Calculated properties

When Cs2 I6 Sn1 (Fm-3m) is measured, the volume is 43.67 Å³/atom (293 K, diffraction).
Q: What does DFT (PBEsol) give for Cs2 I6 Sn1 (Fm-3m)?
A: The average volume per atom is 42.9 Å³ per atom.

Task: estimate the PBE+D3 result for In3Sb3SeTe2S6 (Cm).
Answer: average volume per atom 26.2 Å³ per atom

Task: estimate the PET-OMAD-S (machine-learned potential) result for zinc-blende GeC (F-43m).
Answer: average volume per atom 11.9 Å³ per atom

In the lab, FeNi3 (Pm-3m) shows a volume of 11.14 Å³/atom (diffraction).
Q: What does DFT (PBE) give for L12 FeNi3 (Pm-3m)?
A: The average volume per atom is 11.2 Å³ per atom.